compound & symmetry & case & measured & method & remark & computed VBM–CBM gap [eV] \\
\hline
gamma-Ge$_{3}$N$_{4}$ & Fd$\bar{3}$m & +2% uniaxial deformation along [001] & - & Hartree-Fock & - & 10.84 \\
Cd3BeS3Te & P3m1 & - & - & r2SCAN & - & 0.26 \\
CaYPt$_{2}$Cd & C2 & - & - & mTASK & - & 0.00 \\
orthorhombic BeSiN$_{2}$ & Pna2$_{1}$ & +1.6% isotropic strain within the (001) plane & - & EV93 & - & 5.66 \\
Sr$_{2}$Si$_{3}$Al & P$\bar{6}$m2 & - & - & r2SCAN-L & - & 0.00 \\
NiCuAl & Imm2 & on the lattice of PtCuAl & - & r2SCAN+rVV10 & - & 0.00 \\
BaPbSn$_{2}$F$_{8}$ & Imm2 & - & - & r2SCAN & - & 3.80 \\
Ca$_{4}$Zn$_{2}$SbAsBi$_{2}$ & Cm & - & - & RS-DDH & - & 0.62 \\
MgZnHfTiN$_{4}$ & P2/m & biaxially strained by +2.4% in the (001) plane, cell otherwise fixed & - & r2SCAN & - & 1.10 \\
Cd$_{4}$S$_{2}$SeTe & Cm & - & - & r2SCAN & - & 0.89 \\
Ti$_{2}$ZnN & P6$_{3}$/mmc & +1% isotropic strain within the (0001) plane & - & HSE06 & - & 0.00 \\
KIrO$_{2}$ & P6$_{3}$/mmc & - & - & HLE16 & - & 1.64 \\
Ta$_{3}$Ti$_{3}$N$_{4}$ & P4mm & - & - & r2SCAN & - & 0.00 \\
MnHgS$_{2}$ & Pmc2$_{1}$ & - & - & HSE06 & not the ground state & 1.12 \\
double perovskite Sr$_{2}$AlNbO$_{6}$ & - & - & - & mTASK & - & 4.12 \\
CsNaLi$_{4}$AsP & Pmm2 & - & - & HSE06 & - & 0.92 \\
Na3SeF & Pm-3m & - & - & LDA & - & 2.21 \\
Mg$_{2}$ZnO$_{3}$ & P4/nmm & +1.5% uniaxial deformation along [100] & - & HSE06 & - & 4.11 \\
PSe2S3F & P1 & - & - & GW (G0W0 from r2SCAN) & - & 2.12 \\
InAl$_{3}$N$_{3}$As & R3m & +1.5% isotropic strain within the (0001) plane & - & HSE06 & - & 0.00 \\
MgCu2Ga & P4/mmm & +1.2% shear strain between [100] and [001] & - & HISS & - & 0.00 \\
Pb$_{2}$CdO$_{2}$Cl$_{2}$ & C2/m & - & - & r2SCAN+rVV10 & - & 2.73 \\
VWAgPt & Pmmm & - & - & HSE12s & - & 0.00 \\
Co$_{10}$TiAl & Imm2 & - & - & LDA & - & 0.00 \\
BaTa$_{2}$O$_{6}$ & P4/mmm & - & BaTa2O6 (orthorhombic): band gap = 4.1 eV & LDA & - & 2.18 \\
V$_{4}$SiSe$_{8}$ & F$\bar{4}$3m & - & - & HSE06 & - & 0.00 \\
CsRhTe$_{2}$ & R$\bar{3}$m & - & - & M06-HF & - & 5.36 \\
MgAu2Ga & P4/mmm & - & - & HSE06 & - & 0.00 \\
Al$_{2}$In$_{3}$N$_{5}$ & Imm2 & - & Al0.40In0.60N (alloy, P63mc): optical gap = 2.3 eV (film, 298 K, apparent gap, high residual carrier concentration, optical transmittance) & PBEsol & - & 0.69 \\
Na$_{2}$TlTaSe$_{4}$ & I$\bar{4}$2m & - & - & HSE06 & - & 2.57 \\
KSrCO$_{3}$F & P$\bar{6}$m2 & - & optical gap = 6.36 eV (single crystal, UV transmission cut-off wavelength) & GW (G0W0 from PBE) & - & 6.75 \\
Ga5P4As & R3m & on the lattice of Ga5P4Sb & unstrained Ga5P4As (alloy, F-43m): band gap = 2.2 eV (300 K) & MS0 & doubtful: the cell isn't fully relaxed & 1.46 \\